DFT (PBE) run on CoCu in R-3m finished: ΔHf = 0.14 eV/atom
DFT (PBE) run on Hf₂TiKO₆ in Fm-3m finished: c44 = 55.10 GPa, highest spin magnetic moment among all atomic sites = 1.259 μ_B, Poisson's ratio from the Hill-averaged bulk and shear moduli = 0.281, polycrystalline longitudinal sound velocity = 6.411 km s⁻¹, transverse sound velocity vt of the polycrystalline aggregate = 3.538 km s⁻¹, ΘD (elastic) = 488.5 K
revPBE run on ZrCoP₂ in P4/nmm, +1% strain applied along the [001] axis finished: density of states within about 0.2 eV of the Fermi energy = 0.617 states/eV per atom
DFT (PBEsol) run on ZrTiPTe₂, 2D sheet, uniaxially strained in-plane by +4.8%, normal to a shortest lattice vector, remaining dimensions unchanged finished: theoretical band-gap energy = 0.00 eV
DFT (PBE) run on Hf₂ScKO₆ in I-42m (remark: doubtful: it includes the strain energy of another functional's geometry) finished: ΔHf = -3.17 eV/atom
DFT (PBEsol) run on cubic ReO3 in Pm-3m, at 5 GPa finished: theoretical band-gap energy = 0.00 eV; vs experiment: ReO3 (Pm-3m) at ambient pressure: band gap 0 eV (a metal, no gap)
DFT (PBEsol) run on tetragonal LaOCl in P4/nmm finished: bulk modulus B0 = 81 GPa
DFT (r2SCAN) run on corundum-type Ta₂Mg₄O₉, (11-20) biaxial strain, ε = +1.2% finished: lattice parameter along the a axis = 5.187 Å, c-axis lattice parameter = 14.19 Å, crystallographic density Dx = 6.119 g/cm^3, mean distance to the closest neighbouring atom = 1.968 Å, minimum first-shell coordination distance d_min of Ta = 1.904 Å, longest Ta bond length in the first coordination shell = 2.135 Å; vs experiment: unstrained Ta2Mg4O9 (P-3c1): a = 5.161, c = 14.043 Å
DFT (r2SCAN) run on CoMn₂Li₃O₆ in P1 finished: net magnetic moment μ = 0.00 μB per atom
DFT (LDA) run on natrite (sodium carbonate), (001) biaxial strain, ε = +1.5% (remark: doubtful) finished: directionally averaged hole effective mass (harmonic mean) = 3.179 mₑ
DFT (PBE) run on GaFe₂Lu in Pnma finished: net magnetic moment μ = 1.02 μB per atom
DFT (PBE) run on WSi₂C₃ in P3m1 finished: crystallographic density Dx = 6.770 g/cm^3, mean distance to the closest neighbouring atom = 1.922 Å, lattice parameter along the a axis = 3.105 Å, c-axis lattice parameter = 16.22 Å, average distance from the W site to its 4 nearest neighbors = 2.053 Å
SCAN run on ordered In₀.₅Ga₀.₅As₀.₅Sb₀.₅ in Pmm2, (010) biaxial strain, ε = +0.75% finished: mean atomic volume = 28.8 Å³/atom
CHGNet 0.3.0 (machine-learned potential) run on PdCoK₂F₆ in P4/mmm finished: mean atomic volume = 15.2 Å³/atom
DFT (PBEsol) run on Al₂CuPt in P2₁, +3.6% shear, axes [100] and [010] finished: density of states within about 0.2 eV of the Fermi energy = 0.254 states/eV per atom, ΔE vs. the undeformed cell = 1.692 meV per atom, shear stress = 1.287 GPa
rev-vdW-DF2 run on Ga₂NCl in P-6m2 finished: mean atomic volume = 20.4 Å³/atom